{"compound": "BaNi2As4", "space_group": "Fddd", "method": "GGA-PBE", "largest spin moment on one atom [μB]": 0.000}
{"compound": "CdHgSe2", "space_group": "P3m1", "system": "-4.5% biaxial strain in the (11-20) plane", "method": "Stillinger-Weber (force field)", "remark": "without LO-TO splitting", "highest zone-center phonon frequency [cm-1]": 261}
{"compound": "Ti3Mo3C4Si2", "space_group": "P3m1, No. 156", "system": "(0001) plane strained biaxially by +0.8%", "method": "GGA-PBEsol", "strain normal to the (0001) plane [%]": -0.778}
{"compound": "molysite (iron(III) chloride)", "method": "DFT-LDA", "remark": "doubtful", "mean electron effective mass [m_e]": 2.50}
{"compound": "GaAlP2", "space_group": "P3m1", "method": "GFN1-xTB (tight binding)", "elastic constant C44 [GPa]": 30.30, "Poisson's ratio (Hill average)": 0.270, "Vickers hardness (empirical estimate) [GPa]": 5.649, "longitudinal speed of sound in a polycrystal [km/s]": 6.284, "transverse speed of sound in a polycrystal [km/s]": 3.529, "elastic Debye temperature [K]": 417.7}
{"compound": "Ga2AlP3", "space_group": "I-4m2", "system": "on the lattice of Ga2AlAs3", "method": "GW (G0W0@PBEsol)", "theoretical band gap [eV]": 1.99}
{"compound": "strontium magnesium tungstate (Sr2MgWO6)", "space_group": "I4/m, No. 87", "method": "GGA-PBEsol", "lattice constant a [Å]": 5.556, "lattice constant c [Å]": 7.970, "density [g/cm³]": 6.472, "mean distance to the nearest neighbour [Å]": 2.070, "expt.": "a = 5.588, c = 7.949 Å (295 K, X-ray diffraction)"}
{"compound": "ordered Na0.6Li0.4Cl", "space_group": "C2/m, No. 12", "method": "PET-OMat-S (machine-learned potential)", "remark": "without LO-TO splitting", "highest zone-center phonon frequency [cm-1]": 265}